First-principles data

## zirconium ruthenium silicide (ZrRu6Si4) (P-6m2)
BEEF-vdW results
volume: 14.4 Å3/atom

## HgF2 (Pnma)
MS1 results
volume: 13.9 Å3/atom
experimental value: HgF2 (Fm-3m): volume 14.17 Å³/atom (diffraction)